Compound, Space group, System, Functional, Remark, Result, expt.
W2Mo2S3Se5, P3m1, at 4 GPa, PBE+D3(BJ), -, total (electronic + ionic) dielectric constant 15, -
ScGa3O6, Cm, +2% biaxial strain in the (001) plane, mBJ, -, m_e* 0.41 m_e, -
Se, P3121, +2% uniaxial strain along [11-20], r2SCAN+D3(BJ), -, computed smallest direct gap 1.286 eV, unstrained Se (P3221): smallest direct gap = 1.95 eV (at an unstated temperature)
LiPb2ReO6, Fm-3m, -, MACE-MPA-0 (machine-learned potential), -, isotropic aggregate V_P 3.528 km/s; transverse acoustic velocity v_T in polycrystalline form 1.673 km/s; θ_D from elastic constants 239.0 K, -
B1 NaI, -, -, DFT-LDA, -, V/N 31 A^3/atom, volume = 33.90 Å³/atom (diffraction)
GaBP2, P3m1, -, GGA-PBE, -, V/N 16 A^3/atom, -
Cd4SeTe3, P3m1, -2% biaxial strain in the (0001) plane, PW91, doubtful: the gap is so narrow that the bands may be inverted, m_e* 0.05 m_e, -
θ-Al2O3, -, +0.8% biaxial strain in the (001) plane, GGA-PBEsol, -, m_e* 0.37 m_e, -